r²SCAN gives Al₄AsSb₃ (Amm2, No. 38) (under 2 GPa) a V/N of 26.9 Å3/atom.
HISS predicts that Ni₂In₂SnSb (P4̄m2, No. 115) has a V/N of 19.5 Å3/atom.
r²SCAN predicts that LaCoH₆ (R3̄m, No. 166) (biaxial ε∥ = -1.5%, (0001) plane) has a V/N of 8.3 Å3/atom.
r2SCAN+D3(BJ) gives C2H2O4 (P21/c) (remark: doubtful) a V/N of 9.1 Å3/atom. When C2H2O4 (P21/c) is measured, the volume is 9.65 Å³/atom (192 K, diffraction).
r²SCAN gives NiPtCu2 (C2/m) a V/N of 12.5 Å3/atom.
GGA-PBEsol predicts that B-Ta₂O₅ has a V/N of 12.0 Å3/atom. In the lab, Ta2O5 (Pmmm) shows a volume of 12.73 Å³/atom (diffraction).
r²SCAN gives MgZnCdGe3As6 (P1) a V/N of 24.2 Å3/atom.
optB88-vdW gives Sr2SnPbSi (Pm) (-1.2% biaxial strain in the (010) plane) a V/N of 31.8 Å3/atom.